Simulation summary

We ran PBE+D3(BJ) on ordered Hf$_{0.5}$Ti$_{0.5}$S$_{0.5}$Se$_{1.5}$ (P3m1, trigonal) (+1.5% [11$\bar{2}$0] uniaxial strain) and found that its energy relative to the unstrained cell is 1.617 meV/atom and its uniaxial stress, positive in tension is 1.680 GPa.
When SrRh$_2$P$_2$ (I4/mmm, tetragonal) is calculated with revPBE, the volume is 19.1 Å³/atom.
We ran DFT-PBE on TiRu (Pm$\bar{3}$m, cubic) (using the VRu cell parameters) and found that its density of states within about 0.2 eV of the Fermi level is 0.264 states/eV per atom, its mean Fermi velocity is 7.485 10⁵ m/s, its Drude plasma energy (mean over directions) is 5.567 eV and its resistivity times mean free path, ρλ (mean over directions) is 12.45 10⁻¹⁶ Ω m².
We ran DFT-PBEsol on LiAlZr2O6 (P4/mmm) and found that its volume is 13.1 Å³/atom.
When a sheet of Mo3S4Se2 is calculated with LDA (VWN), the calculated band gap is 1.61 eV.
We ran LAK on NiO (R$\bar{3}$m, rhombohedral) and found that its largest spin moment on one atom is 1.583 μB. When NiO (R-3m) is measured, the ordered moment is 1.8 μB (NaCl type, rhombohedrally distorted, for Ni).
When SrSnO3 (Imma) (at 2.5 GPa) is calculated with DFT (r2SCAN), the volume is 13.1 Å³/atom. Measurements on SrSnO3 (Pnma) at ambient pressure find a volume of 13.13 Å³/atom (diffraction).
When BiTaPI (P3m1, trigonal) is calculated with DFT-PBE (remark: doubtful: it includes the strain energy of another functional's geometry), the formation energy is 0.19 eV/atom.
When InGaS2 (P-6m2) is calculated with optB88-vdW, the bulk modulus is 35 GPa.
We ran PET-OMAD-S (machine-learned potential) on ZrSi$_5$C$_6$ (P3m1, trigonal) (remark: without LO-TO splitting) and found that its highest zone-center phonon is 883 cm-1.
We ran PET-OMat-S (machine-learned potential) on LiAuTe (Cmcm) (remark: doubtful) and found that its shear modulus (Hill average) is 11.53 GPa, its Young's modulus (Hill average) is 31.57 GPa, its Poisson's ratio (Hill average) is 0.369, its longitudinal speed of sound in a polycrystal is 2.733 km/s, its transverse speed of sound in a polycrystal is 1.245 km/s and its elastic Debye temperature is 143.5 K.
We ran GFN1-xTB (tight binding) on ordered Si$_{0.25}$Ge$_{0.75}$ (P$\bar{4}$m2, tetragonal) (under biaxial strain of -3% in the (001) plane, other dimensions fixed) and found that its energy relative to the unstrained cell is 24.20 meV/atom and its mean in-plane stress, positive in tension is -5.865 GPa.
We ran DFT (LDA) on SbTaP2I2 (P-6m2) and found that its volume is 25.9 Å³/atom.
We ran PBE+D3(BJ) on Zn$_3$S$_2$Se (P3m1, trigonal) and found that its volume is 20.6 Å³/atom.
We ran GFN1-xTB (tight binding) on Ga$_2$Al$_5$As$_7$ (C2, monoclinic) (-1.5% biaxial strain parallel to (100)) and found that its energy relative to the unstrained cell is 2.909 meV/atom and its mean in-plane stress, positive in tension is -1.420 GPa.
We ran DFT (LDA) on TiFe$_5$Co$_6$ (P2/m, monoclinic) (shear strain of +1.5% between the [001] and [010] directions) and found that its magnetic moment is 1.75 μB/atom.